Crystal & Space group & System & Functional & Remark & Result & experiment \\
\hline
ZrIrCu & Cmcm & pressure: 5 GPa & r²SCAN & - & a 4.156 Å; cell parameter along the b axis 9.100 Å; lattice parameter c 5.061 Å; D$_{calc}$ 12.04 g/cm³; average nearest-neighbour interatomic distance 2.608 Å; shortest Zr–neighbor distance in the first coordination shell 2.701 Å & - \\
SnGe & P4/nmm & - & BLYP & - & volume per atom 26 Å3/atom & - \\
Ti$_2$IrAl$_3$ & R-3m & - & DFT-LDA & - & calculated band gap E$_g$ 0.0 eV & - \\
TaNi5 & Cmmm & -1.5% biaxial strain in the (001) plane & EAM (force field) & - & strain energy 4.341 meV per atom; half-trace of the in-plane stress tensor (compression negative) -4.114 GPa & - \\
RaSrPd$_2$O$_6$ & P3m1 & - & TPSSh & doubtful: it includes the strain energy of another functional's geometry & enthalpy of mixing ΔH$_{mix}$ from the P63mc end members RaPdO$_3$ and SrPdO$_3$ 13.27 meV per atom & - \\
CuInSSe & I2$_1$2$_1$2$_1$ & - & PBE0 & - & calculated band gap E$_g$ 1.6 eV & CuInSSe (alloy, I-42d): band gap 1.2 eV \\
AlB2N3 & Cm & -3% uniaxial strain along [100] & vdW-DF-cx & - & strain energy 6.041 meV per atom; uniaxial tensile stress (negative in compression) -7.529 GPa & - \\
Al$_4$NP$_2$Sb & P3m1 & same cell size and shape as Ga$_4$NP$_2$Sb & PET-OMat-S (machine-learned potential) & - & minimum optical phonon frequency ω$_{min}$ at the Γ point (imaginary modes negative) 51.48 cm⁻¹ & - \\
PbCl2 & P21/m & +0.5% biaxial strain in the (100) plane & LAK & - & calculated band gap E$_g$ 4.0 eV & unstrained PbCl2 (orthorhombic, Pnma): band gap 4.88 eV (298 K) \\
ordered Si$_{0.125}$Ge$_{0.875}$ & P-4m2 & pressure: 8 GPa & DD-RSH-CAM & - & calculated band gap E$_g$ 0.7 eV & - \\
lithium antimony hexafluoride & Fm-3m & - & r2SCAN+D3(BJ)-ATM & without LO-TO splitting & top zone-centre optical mode 670 cm⁻¹ & - \\
In$_6$P$_3$NSb$_2$ & P3m1 & - & GGA-PBEsol & - & formation enthalpy 0.0 eV per atom & - \\
ordered Ti$_2$CSi$_{0.5}$Sn$_{0.5}$ & P-6m2 & - & GGA-PBEsol & - & formation enthalpy -0.9 eV per atom & - \\
Ta$_2$NbRu & Fm-3m & - & r²SCAN & - & D$_{calc}$ 13.89 g/cm³; average nearest-neighbour interatomic distance 2.784 Å; a 6.429 Å; mean distance between the niobium site and the 8 closest atoms 2.784 Å & - \\
AgMnInTe3 & P1 & +3% biaxial strain in the (100) plane & r²SCAN & - & frequency of the highest optical mode at Γ in the computed cell 187.3 cm⁻¹; highest spin moment of any atom 4.494 μB; strain energy 8.957 meV per atom; half-trace of the in-plane stress tensor (compression negative) 1.436 GPa & - \\
2H-YCuO2 & P63/mmc & -1.6% uniaxial strain along [0001] & r²SCAN & without LO-TO splitting & top zone-centre optical mode 754 cm⁻¹ & - \\
diarsenic pentaselenide & Fdd2 & - & MS0 & doubtful: it includes the strain energy of another functional's geometry & formation enthalpy -0.1 eV per atom & - \\
LuCuSi & P6$_3$mc & - & mTASK & - & electronic DOS in a window of about ±0.2 eV centered on the Fermi energy 0.151 states/eV per atom & - \\
ordered GeS$_{0.2}$Se$_{0.6}$Te$_{0.2}$ & I4mm & - & vdW-DF-cx & - & electron band mass 0.21 m_e & - \\
Zr3MoRh2 & P4/mmm & - & GGA-PBEsol & without LO-TO splitting & top zone-centre optical mode 240 cm⁻¹ & - \\
CaAg$_4$Zn$_2$ & I4/mmm & - & GGA-PBEsol & - & volume per atom 18 Å3/atom & - \\
RbK2ReO4 & No. 82 & - & DFT-LDA & - & calculated band gap E$_g$ 1.9 eV & - \\
Mg$_2$Cu$_2$Al & Immm & same cell size and shape as Mg$_2$Pd$_2$Al & r²SCAN & - & λ 0.371; average distance an electron travels between collisions at 300 K 14.69 nm & - \\
CuGeBiTe & R3m & - & DFT-LDA & - & volume per atom 27 Å3/atom & - \\